DFT results

We ran r2SCAN+U+rVV10 on CdGeMnO$_{4}$ [Pnma] and found that its mean atomic volume is 12.8 A^3/atom.
When Ga$_{2}$O$_{3}$Si [P2$_{1}$] is calculated with r2SCAN, the mean atomic volume is 14.4 A^3/atom.
When Pb2S [P-3m1] is calculated with r2SCAN+rVV10, the mean atomic volume is 27.0 A^3/atom.
We ran r2SCAN+U on Fe$_{32}$O$_{35}$ [P1] and found that its mean atomic volume is 10.5 A^3/atom.
When Cu$_{2}$O$_{3}$Ta [P2/c] is calculated with r2SCAN, the mean atomic volume is 13.3 A^3/atom.
We ran r2SCAN on C15 Co$_{2}$Zr and found that its mean atomic volume is 13.9 A^3/atom. Measurements on Co2Zr (Fd-3m) find a volume of 13.89 Å³/atom (diffraction).
We ran r2SCAN on AsCuF$_{7}$Sr [P2$_{1}$/c] and found that its mean atomic volume is 15.7 A^3/atom.
When BaMgS2 [Fdd2] is calculated with r2SCANh, the mean atomic volume is 27.2 A^3/atom.